Calculated properties

In the lab, Ti (P63/mmc) shows a volume of 17.64 Å³/atom (diffraction). fcc Ti was studied in GFN1-xTB (tight binding), where its volume per atom equals 18.3 Å³/atom.
monoclinic C6 Si5 Sn1 in Cm, #8 (-3.6% biaxial strain in the (001) plane, other dimensions held) was studied in GFN1-xTB (tight binding), where its electron band mass equals 0.62 m_e.
Within DFT (PBEsol), cubic Ge1 O3 Zr1 in Pm$\bar{3}$m, #221 is found to have a calculated energy band gap of 1.40 eV.
Experimentally, ZrP2 (Pnma) has a volume of 16.69 Å³/atom (diffraction). ZrP2 in Pnma was studied in DFT (r2SCAN), where its volume per atom equals 16.8 Å³/atom.
Within DFT (PBE), rhombohedral Li$_2$CdZnF$_6$ (lithium cadmium zinc fluoride) in R3, #146 (remark: doubtful) is found to have a m$_h$* (harmonic average over directions) of 3.391 m_e.
As measured, Pt (Fm-3m) has a shear modulus of 64 GPa (approximate, depends on sample preparation), a Young's modulus of 171 GPa (298 K, commercially pure), a C12 of 251 GPa (fcc) and a C44 of 76.5 GPa (single crystal, 300 K). Within DFT (PBEsol), fcc Pt is found to have an average DOS within approximately ±0.2 eV of the Fermi level of 1.804 states/eV per atom, an average band velocity magnitude at E$_F$ of 4.308 10⁵ m/s, a G$_H$ of 63.88 GPa, an isotropic Young's modulus in the Voigt–Reuss–Hill (VRH) scheme of 178.3 GPa, an elastic stiffness c12 of 251.8 GPa and an elastic stiffness c44 of 76.36 GPa.
rhombohedral Cd1 Mg4 S3 Se2 in R3m, #160 was studied in DFT (PBEsol), where its bulk modulus B equals 54 GPa.
Experiment gives unstrained MgO (phase not stated) a static permittivity of 9.6 (77 K, microwave, typical value). Within DFT (PBE), B4 MgO (+1.8% shear strain between [1-100] and [0001]) is found to have a static relative permittivity of 6.1.
A free-standing 2D crystal of S4 Se2 Ti1 Zr2 was studied in hybrid DFT (HSE06), where its calculated energy band gap equals 1.18 eV.
Within DFT (r2SCAN), cubic Ag$_2$LiScCl$_6$ (silver lithium scandium chloride) in Fm$\bar{3}$m, #225 is found to have a volume per atom of 23.0 Å³/atom.
cubic IrCoAgAl intermetallic in F$\bar{4}$3m, #216 was studied in WC, where its calculated energy band gap equals 0.00 eV.
Measurements on LiMgPtSn (F-43m) find a volume of 16.36 Å³/atom (diffraction). Within DFT (PBEsol), cubic LiMgPtSn intermetallic in F$\bar{4}$3m, #216 is found to have a volume per atom of 16.5 Å³/atom.
Ti2SnSiO8 in Pmmm was studied in DFT (PBEsol), where its m$_h$* (harmonic average over directions) equals 1.864 m_e.
As measured, Ir (fcc, Fm-3m) has a density of 22.65 g/cm³ (0 K). Within DFT (PBEsol), cubic Ir in Fd$\bar{3}$m, #227 is found to have a calculated density of 21.05 g/cm³, an average nearest-neighbor distance of 2.669 Å, a unit cell dimension a of 7.139 Å and a mean first-shell distance ⟨R⟩ for the Ir site of 2.792 Å.
Within PET-MAD-S 1.6 (machine-learned potential), CdZnS2 in P3m1 (+2% biaxial strain in the (0001) plane) is found to have a volume per atom of 22.9 Å³/atom.
CoFePt2Ni4 in Pmmm was studied in TPSS, where its average DOS within approximately ±0.2 eV of the Fermi level equals 1.017 states/eV per atom, its spin polarisation near the Fermi level equals -65.83 % and its maximum spin magnetic moment on a single atom equals 3.007 Bohr magnetons.
Experiment gives GaP (P63mc) a band gap of 2.19 eV (nanostructure, film, 10 K, photoluminescence excitation). wurtzite GaP was studied in GW (G0W0 from PBE), where its calculated energy band gap equals 2.02 eV.
Experimentally, unstrained AlAs (zinc blende, F-43m) has a smallest direct gap of 2.9 eV (photoresponse of surface barrier contact). B3 AlAs (+4.5% shear strain between [001] and [110]) was studied in GW (G0W0 from PBE), where its calculated smallest valence-to-conduction band gap at the same k-point equals 2.234 eV.
rhombohedral O6 Sb2 Sn1 in R3, #146 was studied in DFT (PBE), where its formation enthalpy equals -0.97 eV per atom.
ZrTiS2Se2 in P3m1 was studied in SevenNet-0+D3(BJ) (machine-learned potential), where its elastic stiffness c44 equals 9.61 GPa and its ν$_{VRH}$ equals 0.308.
A sheet of GeSb2Te4 was studied in DFT (PBEsol), where its average nearest-neighbor distance equals 2.945 Å, its distance between the outermost atomic planes equals 10.91 Å, its unit cell dimension a equals 4.184 Å and its mean Sb-site bond distance (CN = 6) equals 3.054 Å.
Sc2In2AlN5 in C2/m was studied in DFT (r2SCAN), where its calculated smallest valence-to-conduction band gap at the same k-point equals 2.045 eV.
trigonal ScTlAs$_2$ (scandium thallium arsenide) in P3m1, #156 (at 4 GPa) was studied in DFT (PBE), where its volume per atom equals 25.1 Å³/atom.
rhombohedral Hf1 Mg1 O6 Sn1 Zn1 in R3, #146 was studied in GW (G0W0 from PBE), where its calculated energy band gap equals 4.90 eV.
tetragonal Ge1 O8 Ta1 Zr2 in P$\bar{4}$m2, #115 was studied in DFT (PBEsol), where its calculated energy band gap equals 0.00 eV.
MgZnO2 in R-3m (-0.5% uniaxial strain along [11-20]) was studied in MACE-MPA-0 (machine-learned potential), where its volume per atom equals 9.9 Å³/atom.
Within rigid-ion Morse (force field), orthorhombic MgZn$_3$O$_4$ (magnesium zinc oxide) in Pmm2, #25 (-1.5% biaxial strain in the (001) plane) is found to have a strain energy of 1.336 meV atom⁻¹ and a mean biaxial stress (tension positive) of -1.264 GPa.
Within SevenNet-0 (machine-learned potential), rhombohedral C8 Ge1 Si7 in R3m, #160 is found to have a bulk modulus B of 203 GPa.
Within PET-OMAD-S+D3(BJ) (machine-learned potential), monoclinic Hf$_2$SnPtS$_8$ (hafnium tin platinum sulfide) in P2/m, #10 is found to have a bulk modulus B of 49 GPa.
wurtzite CdTe in P6$_3$mc, #186 was studied in PET-OMat-S+D3(BJ) (machine-learned potential), where its softest optical mode frequency at q = 0 (negative if unstable) equals 25.08 cm^-1.
Within PBE+D3(BJ), trigonal Mo1 S2 Se2 W1 in P3m1, #156 (-2.4% biaxial strain in the (0001) plane) is found to have a m$_h$* (harmonic average over directions) of 0.824 m_e, a strain energy of 18.15 meV atom⁻¹ and a mean biaxial stress (tension positive) of -6.745 GPa.
As measured, NbN (Fm-3m) has a band gap of 0 eV (a metal, no gap). Within LDA (VWN), cubic NbN is found to have a calculated energy band gap of 0.00 eV.